Computed values

crystal, space group, case, theory, remark, result, observed
La2Ru, I4/mcm, -, PBE, -, theoretical bandgap 0.0 eV, -
Ni4Sb, I4/m, -, r2SCAN, -, atomic volume 12 A^3/atom, -
SnSiS4, C2/m, -, r2SCAN+rVV10, -, theoretical bandgap 1.3 eV, -
"CuGaSe2 (dopant: Li, doping density: 10^19/cm³, growth: 700 °C at anion share 1 and Cu share 1)", -, -, VASP (PBEsol), -, log10 p (cm^-3) 20.93; acceptor ionization energy E_A 0.0408 eV; log10 of the compensating charge concentration in cm⁻³ 19.16, -
SrBi2O6, P-31m, -, HSE06, -, theoretical direct gap E_g^dir 2.91 eV, -
La3Sb, Pm-3m, (111) surface, PBE, -, surface energy γ 0.7 J m⁻², -
Cu3Au-type InPt3(111) surface, -, -, PBE, -, vacuum work function 4.9 eV, -
LaPbRh, P-62m, -, r2SCAN, -, E_form -0.8 eV/atom, -
AsGeRh, Pmn21, -, r2SCAN, -, ρ 8.20 g/cm^3; energy above the lowest-energy combination of other phases 41 meV/atom; cohesive energy per atom 4.49 eV/atom; density of states at the Fermi level 0.23 per eV per atom, -
weberite O7Sb2Sr2, -, -, DD-r2SCANH with spin-orbit coupling, -, theoretical bandgap 4.7 eV, "band gap 3.86 eV (powder, UV-vis diffuse reflectance)"
HfSb2, Pnnm, (100) surface, r2SCAN, -, surface energy γ 0.9 J m⁻², -
BiCdClO2, Cmcm, -, r2SCAN+rVV10, -, E_form -1.4 eV/atom, -
Nb-doped WS2 (10^20.7 cm⁻³) grown at 1050 °C with an anion share of 0.87, -, -, HSE06 defect energies with mass action, -, log10 p (cm^-3) 20.70; thermodynamic supersaturation 0.0277 eV, -
Be(OH)2, Cmc21, -, r2SCAN+rVV10, -, ρ 2.08 g/cm^3; energy above the lowest-energy combination of other phases 67 meV/atom; cohesive energy per atom 4.64 eV/atom, "Be(OH)2 (P212121): cohesive energy 517.98 kcal/mol, or 4.4924 eV per atom (single crystal, atomization enthalpy at 298.15 K); Be(OH)2 (α): density 1.92 g/cm³"
BiRhTe, P213, -, r2SCAN, -, E_form -0.4 eV/atom, -
KZrS2, R-3m, -, PBE, -, ρ 3.56 g/cm^3; energy above the lowest-energy combination of other phases 12 meV/atom; cohesive energy per atom 4.83 eV/atom; density of states at the Fermi level 0.42 per eV per atom, -
"solid solution of 17 mol% ZnTe in MgTe, N-doped at a level of 10^15.8 cm⁻³, grown under hydrogen (10^0 bar, 700 °C, anion share 0.7) and thermally annealed at 600 °C", -, -, HSE (33% exact exchange) defect energies in mass action, an upper limit, log10 of the compensating charge concentration in cm⁻³ 12, -
"Ge(tBu)Cl2(NMe2), 200 °C", -, -, B3LYP-D3(BJ), -, surface reaction energy on oxide -0.46 eV, -
Al2MgS4, Pc, -, PBEsol, -, atomic volume 22 A^3/atom, Al2MgS4 (Pnma): volume 19.10 Å³/atom (diffraction)
HLu6Pd6Sm3, R3, treated as non-magnetic, r2SCAN, 4f levels left out, theoretical bandgap 0.0 eV, -
orthorhombic Al6Mn, -, H_{i} defect, r2SCAN, -, E_b of one added H atom -0.30 eV; relaxation volume Ω_rel of an interstitial hydrogen atom -0.5 Å3; ΔM_tot of the cell on adding one H atom 0.24 Bohr magnetons, -
Tl2TiTeO6, R3, -, rev-vdW-DF2, -, theoretical bandgap 1.1 eV, -
CaI5La, P2/m, -, r2SCAN+rVV10, -, atomic volume 41 A^3/atom, -
CsHf3ZrN5, R3m, -, r2SCAN+rVV10, -, magnetization M 0.0 μB/atom, -
AuRhZn2, Pmmm, -, r2SCAN, -, ρ 12.43 g/cm^3; energy above the lowest-energy combination of other phases 23 meV/atom; cohesive energy per atom 3.33 eV/atom; density of states at the Fermi level 0.28 per eV per atom, -
AgS2Tm, I41md, -, HSE06, 4f levels left out, theoretical direct gap E_g^dir 3.17 eV, -
S3Sn2Sr, P-3m1, -, HSE06, -, theoretical direct gap E_g^dir 0.99 eV, -
O4PbTi, P2/c, -, r2SCAN+rVV10, -, atomic volume 12 A^3/atom, -
BaBiCsF6, P21/m, "element: F, temperature: 800, vacancies: 0", "PET-MAD corrected by r2SCAN, by classical dynamics", -, "base-10 logarithm of the fluorine tracer diffusion coefficient (or its upper limit) in the pristine crystal at 800 K from molecular dynamics using a DFT-corrected interatomic potential -5.13 cm²/s; log₁₀ σ_F (ionic, 800 K, perfect crystal, value or upper limit) -0.20 log₁₀ of S/cm; activation energy for F diffusion in the perfect crystal from MD with a DFT-corrected potential 0.31 eV", -
LaRu4Sc, P-3m1, -, PBE, -, atomic volume 18 A^3/atom, -
B2 RuSc, Pm-3m, -, PBE, -, ρ 7.33 g/cm^3; energy above the lowest-energy combination of other phases -101 meV/atom; cohesive energy per atom 5.95 eV/atom; density of states at the Fermi level 0.98 per eV per atom, density 7.4 g/cm³ (B2)
CCaN2, R-3m, -, HSE06, -, theoretical direct gap E_g^dir 5.59 eV; ρ 2.28 g/cm^3; energy above the lowest-energy combination of other phases -430 meV/atom, density 2.29 g/cm³ (given as specific gravity)